PET-OMat-S (machine-learned potential) run on B3Al5As3Sb5 (R3m) finished: Voigt–Reuss–Hill shear modulus = 34.36 GPa, Hill Young's modulus EH = 87.25 GPa, elastic modulus C11 = 103.2 GPa, elastic modulus C12 = 34.92 GPa, elastic modulus C13 = 38.58 GPa, elastic modulus C33 = 145.7 GPa
PET-OMat-S (machine-learned potential) run on Rh2Ir4In7Sn (No. 6) finished: Voigt–Reuss–Hill shear modulus = 31.73 GPa, Hill Young's modulus EH = 87.01 GPa, Hill-averaged Poisson ratio = 0.371, longitudinal wave velocity of the polycrystalline aggregate = 3.814 km s⁻¹, shear sound speed (polycrystalline) = 1.726 km s⁻¹, Debye temperature ΘD from the average sound velocity = 209.6 K
MACE-MPA-0 (machine-learned potential) run on ScCu2O4 (No. 88) finished: Voigt–Reuss–Hill shear modulus = 62.15 GPa, Hill Young's modulus EH = 166.0 GPa, elastic modulus C11 = 256.1 GPa, elastic modulus C12 = 123.1 GPa, elastic modulus C13 = 108.0 GPa, elastic modulus C33 = 330.6 GPa
r2SCAN run on cubic BaTiO3 finished: Voigt–Reuss–Hill shear modulus = 118.9 GPa, Hill Young's modulus EH = 292.7 GPa, elastic modulus C11 = 315.4 GPa, elastic modulus C12 = 113.7 GPa, elastic modulus C44 = 132.8 GPa [expt.: Young's modulus 120 GPa (cubic, ceramic, above Tc), C11 214 GPa (cubic), C12 140 GPa (cubic), C44 119 GPa (cubic); BaTiO3 (P4mm): shear modulus 38 GPa (ceramic, 298 K, about 99% dense, ultrasonic)]
PET-OMat-S (machine-learned potential) run on CoAg4Ni3 (No. 6) finished: Voigt–Reuss–Hill shear modulus = 35.23 GPa, Hill Young's modulus EH = 96.18 GPa, ω_max(Γ) of the simulation cell = 251.7 1/cm, Hill-averaged Poisson ratio = 0.365, longitudinal wave velocity of the polycrystalline aggregate = 4.147 km s⁻¹, shear sound speed (polycrystalline) = 1.912 km s⁻¹
MACE-MPA-0 (machine-learned potential) run on ZrSn2 (No. 181) finished: Voigt–Reuss–Hill shear modulus = 51.44 GPa, Hill Young's modulus EH = 129.7 GPa, elastic modulus C11 = 147.7 GPa, elastic modulus C12 = 44.19 GPa, elastic modulus C13 = 55.75 GPa, elastic modulus C33 = 227.6 GPa
LDA run on SnPb2Se3 (No. 164) finished: Voigt–Reuss–Hill shear modulus = 35.21 GPa, Hill Young's modulus EH = 88.06 GPa, elastic modulus C11 = 103.6 GPa, elastic modulus C12 = 28.14 GPa, elastic modulus C13 = 44.80 GPa, elastic modulus C33 = 87.09 GPa
PBEsol run on Cs4RbAuO2S (P4/mmm) finished: Voigt–Reuss–Hill shear modulus = 8.53 GPa, Hill Young's modulus EH = 22.75 GPa, elastic modulus C11 = 39.95 GPa, elastic modulus C12 = 9.16 GPa, elastic modulus C13 = 13.29 GPa
r2SCAN run on TlVN2 (Fd-3m) finished: Voigt–Reuss–Hill shear modulus = 28.86 GPa, Hill Young's modulus EH = 80.16 GPa, elastic modulus C11 = 142.8 GPa, elastic modulus C12 = 108.5 GPa, elastic modulus C44 = 40.87 GPa
MACE-MPA-0 (machine-learned potential) run on VCu6In (P4/mmm) (remark: not the ground state) finished: Voigt–Reuss–Hill shear modulus = 37.47 GPa, Hill Young's modulus EH = 101.3 GPa, elastic modulus C11 = 152.3 GPa, elastic modulus C12 = 89.49 GPa, elastic modulus C13 = 107.0 GPa, elastic modulus C33 = 117.3 GPa
PET-OMat-S (machine-learned potential) run on ZrPtSi (No. 186) finished: Voigt–Reuss–Hill shear modulus = 68.77 GPa, Hill Young's modulus EH = 180.4 GPa, elastic modulus C11 = 263.5 GPa, elastic modulus C12 = 144.1 GPa, elastic modulus C13 = 110.2 GPa, elastic modulus C33 = 202.6 GPa
PET-OMat-S (machine-learned potential) run on NbTa5Mo6 (No. 71) finished: Voigt–Reuss–Hill shear modulus = 58.65 GPa, Hill Young's modulus EH = 161.6 GPa, Hill-averaged Poisson ratio = 0.378, longitudinal wave velocity of the polycrystalline aggregate = 4.807 km s⁻¹, shear sound speed (polycrystalline) = 2.131 km s⁻¹, Debye temperature ΘD from the average sound velocity = 279.3 K
SevenNet-l3i5 (machine-learned potential) run on SnO2 (No. 227) finished: Voigt–Reuss–Hill shear modulus = 47.53 GPa, Hill Young's modulus EH = 119.4 GPa, elastic modulus C11 = 123.2 GPa, elastic modulus C12 = 60.94 GPa, elastic modulus C44 = 63.12 GPa, Hill-averaged Poisson ratio = 0.256 [expt.: SnO2 (P42/mnm): shear modulus 101.8 GPa (single crystal, average of measured elastic constants), Young's modulus 230 GPa (typical, dense ceramic), Poisson's ratio 0.291 (polycrystal, 293 K)]
PET-OMAD-S+D3(BJ) (machine-learned potential) run on InOBr (Pmmn) finished: Voigt–Reuss–Hill shear modulus = 23.91 GPa, Hill Young's modulus EH = 60.29 GPa, Hill-averaged Poisson ratio = 0.261
PBEsol run on Nb2MnFeIr2Al2 (No. 115) finished: Voigt–Reuss–Hill shear modulus = 98.50 GPa, Hill Young's modulus EH = 259.4 GPa, elastic modulus C11 = 376.2 GPa, elastic modulus C12 = 148.7 GPa, elastic modulus C13 = 182.9 GPa, elastic modulus C33 = 341.2 GPa
PET-OMat-S (machine-learned potential) run on Rb3MnCl5 (No. 140) finished: Voigt–Reuss–Hill shear modulus = 6.29 GPa, Hill Young's modulus EH = 16.11 GPa, elastic modulus C11 = 17.10 GPa, elastic modulus C12 = 8.02 GPa, elastic modulus C13 = 10.17 GPa, elastic modulus C33 = 19.97 GPa